* chalcopyrite cadmium silicon arsenide [I4̄2d, No. 122]: r2SCAN formation energy -0.20 eV/atom [expt.: formation enthalpy -74.5 kJ/mol]
* Ti₄N₅ [I4/m, No. 87]: r2SCAN shear modulus 169 GPa, Young's modulus 409 GPa
* Ni5O4(O2) [R-3m]: r2SCAN volume 9.1 Å³/atom
* Cu₂WO₄ [Fd3̄m, No. 227]: PBEsol computed band gap 0.75 eV [expt.: Cu2WO4 (P1): band gap 1.97 eV (powder, diffuse reflectance)]
* Lu₂MoO₆ [C2/c, No. 15], temperature: 300: r2SCAN+U lattice thermal conductivity along c at 300 K by the Boltzmann equation in r2SCAN+U 3.13 W/(m K)
* Zn2SeS [R3m]: r2SCAN shear modulus 33 GPa, Young's modulus 85 GPa
* Sc₅Zr₂N₈ [Immm, No. 71]: r2SCAN (remark: the magnetic order is undecided) largest atomic moment 0.24 μB, magnetisation 0.06 T, size of the spin polarisation at Fermi level 90 %, lead of parallel spins over the best other order 2 meV per magnetic atom
* ScMgB4 [P6/mmm], spin-orbit: if heavy: phonons alone in r2SCAN, at 300 K phonon-limited resistivity at 300 K 13.01 μΩ cm, mean free path of electrons at 300 K in r2SCAN, with any correction for spin-orbit coupling 14.1 nm
* niobium oxide diiodide (NbOI₂) [C2, No. 5]: G0W0 from r2SCAN (with r2SCAN's spin-orbit coupling added) computed least direct gap by G0W0 with spin-orbit coupling 1.84 eV, computed excess of the least direct gap over the band gap by G0W0 with spin-orbit coupling 0.08 eV
* La3RuN5 [I4/mcm]: Meep, on r2SCAN+rVV10 wire-grid extinction ratio at 248 nm 39.3 dB, wire-grid transmittance at 248 nm 43 %
* Ta₃Ir₄In₂Sb₃ [P4̄3m, No. 215]: r2SCAN+rVV10 formation energy -0.49 eV/atom
* NbGe2 [P6222]: anisotropic Eliashberg theory in r2SCAN superconducting temperature by anisotropic Eliashberg theory in r2SCAN, with any correction for spin-orbit coupling 7.9 K
* sodium hexafluoroaluminate (Na₃AlF₆) [R3, No. 146]: r2SCAN, of the electrons alone, at long wavelengths birefringence 0.000, refractive index 1.347 [expt.: Na3AlF6 (P21/c): refractive index 1.35 (at 5000 nm); Na3AlF6 (cryolite, monoclinic, P21/c): size of the birefringence 0.001 (at 589 nm, maximum birefringence)]
* Cs₂AuCl [Fm3̄m, No. 225], temperature: 600, bands: hse06, doping: 21: Boltzmann transport at a constant relaxation time (r2SCAN's bands fitted to HSE06's, with spin-orbit coupling) Seebeck coefficient with 10²¹ electrons per cm³ at 600 K from the bands alone -86 μV/K, conductivity mass with 10²¹ electrons per cm³ at 600 K 0.58 mₑ, complexity factor with 10²¹ electrons per cm³ at 600 K 4.1, peak power factor with electrons at 600 K for 10 fs 42.7 μW/(cm K²), peak power factor with electrons at 600 K for 10 fs along the best axis 42.7 μW/(cm K²), ratio of the best axis's peak power factor with electrons at 600 K to the worst axis's at that doping 1.0
* Mn₂FeB₄ [Immm, No. 71]: r2SCAN bulk modulus 203 GPa
* La₁₅Al₁₅HfSnO₄₈(112̄0) slab [R3, No. 146]: r2SCAN surface energy 1.51 J/m2
* AuGaTe₂ [I4̄2d, No. 122]: r2SCAN+rVV10 formation energy -0.22 eV/atom
* Ca₂GeSe₄(100) slab [Pnma, No. 62]: r2SCAN ionization potential 5.90 eV
* K₂MgV₂O₇ [P4₂/mnm, No. 136]: r2SCAN+U magnetic moment 0.00 μB/atom
* NiBeP [F4̄3m, No. 216]: r2SCAN bulk modulus 169 GPa
* Hg2Tl3 [I-43d]: r2SCAN density 10.75 g/cm³, energy above competing phases 83 meV/atom, cohesive energy 1.37 eV/atom, states at Fermi level 0.39 per eV per atom
* Ba₂Sr₂Bi₃SnO₁₂ [R3̄, No. 148]: r2SCAN+rVV10 width of the clear window above the lowest plasmon 0.27 eV, width of the hyperbolic range of photon energy 0.00 eV, chroma C* 5, lightness L* 40, redness a* 5, yellowness b* -2
* SrCaOs₆Pt₂Sb₂₄(101̄1) slab [R3̄, No. 148]: r2SCAN (remark: may be polar) surface energy 0.97 J/m2
* Ni₁₅Ti₄O₂₄ [P3̄m1, No. 164]: r2SCAN+DMFT at 600 K with no U on the anions photon energy at which an insulator's absorption reaches 5 per μm by DMFT 2.4 eV, solar absorptance of an insulator's 200 nm film by DMFT 38 %, absorption coefficient at 633 nm by DMFT 2.4 per μm, reflectance at 633 nm by DMFT 15 %
* hafnium oxide (HfO₂) [Pmn2₁, No. 31]: r2SCAN magnetic moment 0.00 μB/atom
* VMnRuRh [F4̄3m, No. 216]: r2SCAN largest atomic moment 3.82 μB, magnetisation 1.05 T, size of the spin polarisation at Fermi level 2 %, lead of parallel spins over the best other order 45 meV per magnetic atom
* smithite (AgAsS2) [C2/c]: r2SCAN+rVV10 computed band gap 1.54 eV [expt.: band gap 1.95 eV (powder, diffuse reflectance absorption edge)]
* Ba₆Ga₂N₆HI [Pm, No. 6]: r2SCAN volume 24.7 Å³/atom
* CaAlSi(013) slab [Pnma, No. 62]: r2SCAN surface energy 0.71 J/m2
* Al₆TeO₁₂ [R3̄, No. 148], temperature: 300: r2SCAN lattice thermal conductivity in its best direction at 300 K by the Boltzmann equation in r2SCAN 23.58 W/(m K), mean lattice thermal conductivity with one isotope of each element at 300 K by the Boltzmann equation in r2SCAN 22.14 W/(m K), share of the heat-carrying phonons' scattering that is by four-phonon collisions at 300 K by the Boltzmann equation in r2SCAN 1.8 %, free path beyond which half of the heat is carried at 300 K by the Boltzmann equation in r2SCAN 70.8 nm, lattice thermal conductivity along a at 300 K by the Boltzmann equation in r2SCAN 21.01 W/(m K), lattice thermal conductivity along b at 300 K by the Boltzmann equation in r2SCAN 21.01 W/(m K)
* BeCl2 [P42/nmc]: r2SCAN+rVV10 formation energy -1.69 eV/atom [expt.: BeCl2 (phase not stated): formation enthalpy -502 kJ/mol (298 K)]
* Fe₄Pd₃Au [I4/mmm, No. 139]: phonons alone in PBEsol, with the spins held in order, at 300 K phonon-limited resistivity at 300 K 3.39 μΩ cm, phonon-limited mean free path of electrons at 300 K 51.0 nm